First-principles data

Compound; Symmetry; System; Functional; Remark; Result; expt.
Cu2ZnGeTe2Se2; P1; -; DFT-r2SCAN; doubtful: the gap is so narrow that the bands may be inverted; CBM effective mass 0.23 mₑ; -
Te; Pm-3m; at 1.5 GPa; DFT-HSE06; -; atomic volume 31 Å³/atom; Te (P3221) at ambient pressure: volume = 33.77 Å³/atom (diffraction)
CrGe2; P6222; -; RPA@r2SCAN; -; formation energy from the elements 0.1 eV/atom; -
Zr4O; Pm-3m, No. 221; -; WC; -; density of states within about 0.2 eV of the Fermi energy 0.758 states/eV per atom; -
Hf3Rh3Ni2B; P-62m, No. 189; -; DFT-HSE06; -; density of states within about 0.4 eV of the Fermi energy 0.255 states/eV per atom; -
NaAsTi2O6; C2/m, No. 12; -; DFT-HSE06; -; formation energy from the elements -2.3 eV/atom; -
Cu7Si; Fm-3m, No. 225; uniaxial strain ∥ [110]: +1%; PET-OMAD-S (machine-learned potential); -; "strain energy 0.428 meV per atom; uniaxial tensile stress (negative in compression) 1.177 GPa"; -
In2GeS; R-3m, No. 166; -; r2SCAN+SOC; -; "density of states within about 0.2 eV of the Fermi energy 0.387 states/eV per atom; mean Fermi speed 8.205 10⁵ m/s"; -